Calculated properties

At the vdW-DF3-opt2 level, cubic perovskite SnBaO$_3$ shows a K$_0$ of 146 GPa. Experimentally, it has a bulk modulus of 145.87 GPa (ceramic, 298 K, 95% dense, derived from measured E and G). According to B3LYP, SnGeS$_3$ in P2$_1$/c (remark: it relaxed far from the starting structure) has a unit-cell edge length a of 11.250 Å, a b-axis length of 11.402 Å, a c of 7.001 Å and a crystallographic angle β of 97.47 deg. Measurements on SnGeS3 (P21/c) find b = 10.22, c = 6.873 Å (on the paper's own axes). According to OFR2, antifluorite SnMg$_2$ has a volume per atom of 25.1 Å³/atom. In the lab, SnMg2 (Fm-3m) shows a volume of 25.80 Å³/atom (diffraction). According to vdW-DF-cx, FeB-type TiB has a formation enthalpy of -0.89 eV/atom. Measurements on TiB (Pnma) find a formation enthalpy of -38.3 kcal/mol (298 K, high-temperature equilibrium). According to vdW-DF-cx, rocksalt RbBr has a K$_0$ of 13 GPa. Experimentally, it has a bulk modulus of 13 GPa (rocksalt, 293 K). According to r2SCANh, ZnErCsTe$_3$ in Cmcm has a formation enthalpy of -1.36 eV/atom. At the vdW-DF-cx level, PbF2 in Fm-3m shows a formation enthalpy of -2.38 eV/atom. Measurements on PbF2 (Fm-3m) find a formation enthalpy of -675.99 kJ/mol (beta, 298.15 K). At the B3LYP level, rocksalt CaO in Fm$\bar{3}$m shows a formation enthalpy of -3.24 eV/atom. In the lab, it shows a formation enthalpy of -151.9 kcal/mol (cubic). At the DFT-r2SCAN level, MnGdO$_3$ in Pnma shows a volume per atom of 11.6 Å³/atom. In the lab, it shows a volume of 11.59 Å³/atom (diffraction). According to revPBE+D3, UAs$_2$ in P4/nmm has a volume per atom of 19.9 Å³/atom. Measurements on it find a volume of 21.15 Å³/atom (diffraction). According to HSE06+D3, lawrencite (FeCl2) in R-3m (remark: D3 may have made this false; in its own antiferromagnetic order) has a total magnetic moment per atom of 0.00 Bohr magnetons per atom. When it is measured, the saturation moment per atom is 1.467 μB (single crystal, in a saturating field, 4.2 K, saturation magnetisation above the metamagnetic transition). According to LAK, AuCd-type PtMo has a formation enthalpy of -0.31 eV/atom. At the MS2 level, hcp Ho in P63/mmc shows an orientation-averaged shear modulus G of 29.0 GPa, an isotropic modulus of elasticity E of 71.4 GPa, a ν$_{iso}$ of 0.230, a single-crystal elastic constant C11 of 79.1 GPa, a single-crystal elastic constant C12 of 21.2 GPa and a single-crystal elastic constant C13 of 26.5 GPa. Measurements on it find a shear modulus of 26.7 GPa (hcp), a Young's modulus of 67.1 GPa (hcp), a Poisson's ratio of 0.231 (hcp, 300 K), a C11 of 76.5 GPa (hexagonal, single crystal, 298 K), a C12 of 25.6 GPa (hexagonal, single crystal, 298 K) and a C13 of 21 GPa (single crystal). At the r2SCAN0 level, millerite (NiS) in R3m shows a formation enthalpy of -0.72 eV/atom. Measurements on NiS (R3m) find a formation enthalpy of -0.425 eV/atom (millerite, 298.15 K). According to r2SCAN+D3, MnBi$_2$Te$_4$ in R$\bar{3}$m (remark: D3 may have made this false) has a unit-cell edge length a of 4.307 Å and a c of 41.698 Å. As measured, it has a = 4.331, c = 40.915 Å (powder X-ray diffraction refinement). At the an optimally tuned hybrid with spin-orbit coupling level, TiAg$_2$Cs$_2$S$_4$ in P4$_2$/mcm (cell and ions relaxed in r2SCAN+rVV10) shows a theoretical band-gap energy of 2.96 eV. In the lab, TiAg2Cs2S4 (P42/mcm) shows a band gap of 2.44 eV (optical absorption). At the rev-vdW-DF2 level, SiI$_4$ in Pa$\bar{3}$ shows a formation enthalpy of -0.32 eV/atom. As measured, it has a formation enthalpy of -189.5 kJ/mol (298 K). At the OFR2 level, IrGe in Pnma shows a formation enthalpy of -0.32 eV/atom. Experiment gives it a formation enthalpy of -66.21 kJ/mol (direct synthesis calorimetry). At the revPBE+D3 level, CsCl-type AlCo shows a unit-cell edge length a of 2.805 Å. In the lab, AlCo (Pm-3m) shows a = 2.854 Å (β). According to GLLB-SC, SrB$_6$ in Pm$\bar{3}$m (r2SCAN-optimized structure) has a theoretical band-gap energy of 0.37 eV. Experiment gives it a band gap of 1.15 eV (cubic hexaboride, single crystal, ARPES). At the r2SCAN+rVV10 level, olivine-type NiLiPO$_4$ shows a volume per atom of 9.6 Å³/atom. In the lab, it shows a volume of 9.81 Å³/atom (diffraction). At the MS2 level, zinc-blende CuCl in F-43m shows a single-crystal elastic constant C33 of 61.2 GPa, a single-crystal elastic constant C44 of 11.0 GPa and a single-crystal elastic constant C66 of 11.0 GPa. Experiment gives CuCl (F-43m) a C44 of 13.6 GPa (single crystal, 300 K). At the an optimally tuned hybrid with spin-orbit coupling level, spinel MoAg$_2$O$_4$ (r2SCAN-optimized structure) shows a theoretical minimum vertical gap between the valence and conduction bands of 4.82 eV. When it is measured, the optical gap is 3.38 eV (the highest of five samples, the lowest being 3.30 eV, at an unstated temperature, by diffuse reflectance, on a powder). At the vdW-DF2 level, MnCsBr$_3$ in P6$_3$/mmc shows a K$_0$ of 16 GPa.